Computed values

| formula | symmetry | case | functional | remark | result | expt. |
|---|---|---|---|---|---|---|
| Li₂SeO₄·H₂O | #4 | - | DFT-r2SCAN | - | computed least direct gap 5.10 eV | - |
| TbCo₂In | #51 | - | DFT-r2SCAN | - | density 8.95 g/cm³; energy above competing phases 15 meV/atom; states at Fermi level 0.56 per eV per atom | - |
| NbMoO₂(PO₄)₂ | #75 | - | DFT-r2SCAN | - | energy of formation -2.46 eV per atom | - |
| Li₃GaO₃ | #162 | - | DFT-r2SCAN | - | volume 8.7 Å³ per atom | - |
| YSn₂ | #63 | (111) slab | DFT-PBE | - | work function 3.90 eV | - |
| Re₃P₇ | #229 | - | DFT-r2SCAN | - | density 8.81 g/cm³; energy above competing phases 142 meV/atom; cohesive energy 4.93 eV/atom; states at Fermi level 0.47 per eV per atom | - |
| structure with chemical formula SnHBrI(CH₃) | - | - | Quantum ESPRESSO (B86bPBE-XDM) | - | lattice energy 79.4 kJ/mol; molar volume 89.8 cm³/mol | - |
| KAcSbH | #129 | - | r²SCAN+rVV10 | - | energy of formation -0.77 eV per atom | - |
| Ba–O complex in 5-nm-thick Ga₁₇In₁₉N₃₆ | - | - | HSE06 with charge correction | - | level above the valence edge 0.6772 eV | - |
| Li2MoO4 | Pnma | - | DFT-r2SCAN | - | hole self-trapping energy 0.72 eV; depth of the self-trapped hole's level 1.84 eV | - |
| TlBePS4 | I-4 | - | r²SCAN+rVV10 | - | volume 22.4 Å³ per atom | - |
| TaS₂Cl₂ | #2 | (001) slab | HSE06, with the vacuum from r²SCAN+rVV10 | - | ionisation energy by HSE06 5.83 eV; electron affinity by HSE06 3.43 eV | - |
| Cs₆LaSc(AsO₄)₄ | #13 | - | DFT-r2SCAN | - | density 4.77 g/cm³; energy above competing phases 9 meV/atom; cohesive energy 4.63 eV/atom | - |
| witherite (BaCO₃) | - | - | DFT-r2SCAN | - | volume 15.3 Å³ per atom | volume = 15.23 Å³/atom (298 K, diffraction) |
| Mg8Os3SiH18 | Pm-3m | - | DFT-r2SCAN | - | energy of formation -0.38 eV per atom | - |
| ZnTaF₇ | #74 | - | DFT-HSE06 | - | computed band gap 6.67 eV | - |
| Er₃Pt₂ | #164 | - | DFT-r2SCAN | 4f moments left out | net moment 0.00 μB per atom | - |
| TlPb2O2Br | Cmcm | - | HSE06+D3 | - | computed band gap 2.87 eV | - |
| PbSnI₄ | #12 | - | r²SCAN+rVV10 | - | density 5.53 g/cm³; energy above competing phases 2 meV/atom; cohesive energy 2.69 eV/atom | - |
| TbPtSn | #62 | - | DFT-r2SCAN | - | energy of formation -1.18 eV per atom | - |
| SmCo₂B₂ | #15 | - | DFT-r2SCAN | 4f moments left out | net moment 0.00 μB per atom | - |
| GaAs doped with Ge to 2×10¹³ cm⁻³ at a strain of +0.6% | - | - | VASP (PBEsol) | the next with an even envelope | splitting to the next level 15.7 meV | - |
| CuInSe2, doped with 10^17.2 cm⁻³ Zn, grown at 850 °C with anion share 1 and copper share 1 | - | - | HSE with 33% exact exchange | - | acceptor level 0.0386 eV | - |
| OsPS | #14 | - | DFT-r2SCAN | - | density 9.12 g/cm³; energy above competing phases -91 meV/atom; cohesive energy 5.46 eV/atom | density = 9.24 g/cm³ (arsenopyrite type, 298 K, X-ray density) |
| AgXeI | #129 | - | r²SCAN+D4 | - | volume 41.9 Å³ per atom | - |
| carbon-doped GaAs with a dopant concentration of 10^19.3 cm⁻³, annealed at 400 °C after growth at 500 °C, an anion share of 0.2 and a hydrogen pressure of 10^−1 bar | - | - | Our DFT code (r²SCAN) | in holes, at the solubility limit | log10 of the doping limit per cm³ 12.99 | - |
| Li₄TiS₄ | #23 | - | r²SCAN+rVV10 | - | energy of formation -1.45 eV per atom | - |
| vacancy-ordered double perovskite Cs₂SnCl₆ | - | - | r²SCAN+rVV10 | - | volume 30.2 Å³ per atom | volume = 30.78 Å³/atom (diffraction) |
| AcMg₂Pd₂ | #139 | - | DFT-r2SCAN | - | volume 22.5 Å³ per atom | - |
| HfO2: the (−111) surface of monoclinic HfO2 with 2 F and 1 H added, structure 1f0af3 | - | - | Our DFT code (PBEsol) | - | energy from the start 0.06 eV | - |
| Zr₂Nb₂Pb₂C₃ | #164 | spin polarisation off | r²SCAN+rVV10 | - | computed band gap 0.00 eV | - |
| TlCuO | I-4m2 | - | DD-r²SCANH with spin-orbit coupling | - | excess of the least direct gap over the band gap by DD-r2SCANH 0.25 eV | - |